GFN1-xTB (tight binding) gives Rh in Fm-3m (at 15 GPa) a mean atomic volume of 13.3 Å^3/atom. Experimentally, Rh (Fm-3m) at ambient pressure has a volume of 13.75 Å³/atom (diffraction).